Simulation summary

Crystal	Symmetry	System	Method	Remark	Result	expt.
YPt4Ag	F-43m	-	r2SCAN	-	cell volume per atom 18 Å³ per atom	-
Rh$_3$W	#194	-	SOGGA	-	cell volume per atom 14 Å³ per atom	volume = 14.00 Å³/atom (diffraction)
NbHfC$_2$	#59	-	PET-OMAD-S (machine-learned potential)	-	cell volume per atom 12 Å³ per atom	-
Zn$_5$Cd$_2$S$_4$Se$_3$	#160	-	PBEsol	-	lowest zone-centre optic mode frequency (negative when imaginary) 25.48 cm-1	-
CdSr$_2$Si	#38	fixed Sr$_2$InSi cell	r2SCAN	-	average nearest-neighbor distance 3.048 Å; average Cd-site bond length (2 nearest neighbors) 2.694 Å	-
InZnAsTe	#160	-	PET-OMAD-S (machine-learned potential)	-	B$_0$ 50 GPa	-
KAuBr2	P63/mmc	-	HISS+SOC	-	B$_0$ 9 GPa	-
RhPdTi$_2$La	#107	-	MS-B86bl	-	average DOS within approximately ±0.2 eV of the Fermi level 0.828 states/eV per atom	-
MgK$_2$H$_3$F	#71	+1% (001) biaxial strain	LDA	-	theoretical electronic band gap 3.4 eV	-
Al$_2$Zn$_3$CdAg$_2$S$_8$	#1	-	PBEsol	-	E$_{form}$ -0.8 eV atom⁻¹	-
ZnBaBO$_3$F	#174	+1% (11-20) biaxial strain	PBEsol	-	lowest zone-centre optic mode frequency (negative when imaginary) 106.6 cm-1; average ε$_∞$ 3.113; long-wavelength index of refraction (isotropic average) 1.764	-
AuRh$_4$	#87	-	PBEsol	-	average DOS within approximately ±0.4 eV of the Fermi level 1.468 states/eV per atom; highest phonon frequency at q = 0 for the cell used in the calculation 230.5 cm-1	-
Sn$_3$Ge$_5$	#121	-	LDA	-	cell volume per atom 21 Å³ per atom	-
W$_2$InScO$_8$	#164	at 2 GPa	WC	-	theoretical minimum direct band gap 2.968 eV	-
Sn$_2$Ir	#225	-	vdW-DF3-opt1	-	cell volume per atom 22 Å³ per atom	volume = 21.22 Å³/atom (diffraction)
AlB$_3$N$_3$P	#8	-	r2SCAN	-	cell volume per atom 10 Å³ per atom	-
Y$_2$La$_2$Ba$_3$O$_9$	#146	-	PBEsol	-	C$_{33}$ 187.6 GPa; C$_{44}$ 33.48 GPa; highest phonon frequency at q = 0 for the cell used in the calculation 620.5 cm-1; mixing energy relative to Ba$_3$Y$_4$O$_9$ and Ba$_3$La$_4$O$_9$ in the R3 structure -6.871 meV atom⁻¹; ν (Hill average) 0.323; polycrystalline longitudinal elastic wave velocity v$_l$ 5.150 km/s	-
boron monophosphide (BP)	#225	-	PBEsol	-	E$_{form}$ 0.5 eV atom⁻¹	BP (phase not stated): formation enthalpy = -27.6 kcal/mol (298 K, crystalline, fluorine bomb calorimetry)
TiAgNaRb$_2$Se$_4$	#21	at 4 GPa	PBEsol	doubtful	average ε$_∞$ 5.511; long-wavelength index of refraction (isotropic average) 2.348	-
BiCuO$_4$	#82	-	WC	-	cell volume per atom 14 Å³ per atom	-
YLuAl2O6	R-3	on the lattice of YScAl2O6	PBEsol	without LO-TO splitting	highest optical phonon frequency at Γ 726 cm-1	-
Cd$_2$ZnMgS$_3$Se	#8	-	r2SCAN	-	cell volume per atom 24 Å³ per atom	-
TaNbCo6Al4	I4/mmm	-	r2SCAN	-	lowest zone-centre optic mode frequency (negative when imaginary) 106.1 cm-1	-
elemental silver (Ag)	-	+1.5% (111) biaxial strain	optB88-vdW	-	cell volume per atom 18 Å³ per atom	unstrained Ag (Fm-3m): volume = 17.06 Å³/atom (diffraction)
AgSbS	C2/m	-	LDA	doubtful: it relaxed to a cell whose proportions differ from the given one's by over 8%	lowest zone-centre optic mode frequency (negative when imaginary) 26.55 cm-1	-
TlCdRhI6	P312	-	PBEsol+DMFT	-	largest lasting magnetic moment of any d shell in the paramagnetic regime 0.000 μB; largest equal-time local magnetic moment of any d shell 1.123 μB	-
RhZrHf$_2$	#123	uniaxial strain ε = -1.6% along [110]	SG4	-	cell volume per atom 19 Å³ per atom	-
Ta2WB4	Immm	-	HSE06	-	E$_{form}$ -0.6 eV atom⁻¹	-
Sc$_2$MgSe	#166	-	HSE06	-	E$_{form}$ -0.8 eV atom⁻¹	-
BiTlLi$_2$O$_4$	#121	-	r2SCAN+D4	-	total (electronic + ionic) dielectric constant 24	-
Bi$_3$Li$_{12}$Sb	#221	-	LDA	-	B$_0$ 34 GPa	-
Ti2Ge	I4/mcm	-	PET-MAD-S 1.6 (machine-learned potential)	-	cell volume per atom 16 Å³ per atom	-